intermetallic Cr8AlIn (P-1, no. 2) by HISS (remark: not the ground state; doubtful) => volume 12.2 Å³/atom
Zr3Pd4Bi4 (I-42m) by PET-OMAD-S (machine-learned potential) => elastic constant C44 31.84 GPa, highest zone-centre vibration of the computed cell 196.6 cm⁻¹, Poisson's ratio (Hill average) 0.347, longitudinal speed of sound in a polycrystal 3.679 km/s, transverse speed of sound in a polycrystal 1.779 km/s, elastic Debye temperature 206.9 K
cubic FeSrO3, +3% biaxial strain in the (110) plane by LDA+SOC => calculated band gap 0.00 eV; vs expt.: FeSrO3 (Pm-3m): band gap 0.0 eV (film, ellipsometry)
barium scandium ruthenium oxide Ba2ScRuO6 (Fm-3m, no. 225) by r²SCAN (remark: not the ground state; doubtful: differences from other cells or methods may come from unequal k-meshes, smearings or other settings) => largest spin moment on one atom 1.563 μB; vs expt.: ordered moment 2.04 μB (for Ru, 3 K, neutron powder diffraction)
intermetallic Ti3Rh2Ag (P4/mmm, no. 123) by r2SCAN+rVV10 => net moment 0.33 μB/atom
barium silver antimonide BaAg2Sb4 (Fddd, no. 70) by DFT-LDA (remark: doubtful: it includes the strain energy of another functional's geometry) => energy of formation -0.15 eV/atom
magnesium zinc oxide MgZnO2 (Cm, no. 8) by GGA-PBEsol => highest zone-centre vibration of the computed cell 546.2 cm⁻¹
V4Zr4SiGe3 (I4mm, no. 107) by TM => calculated band gap 0.00 eV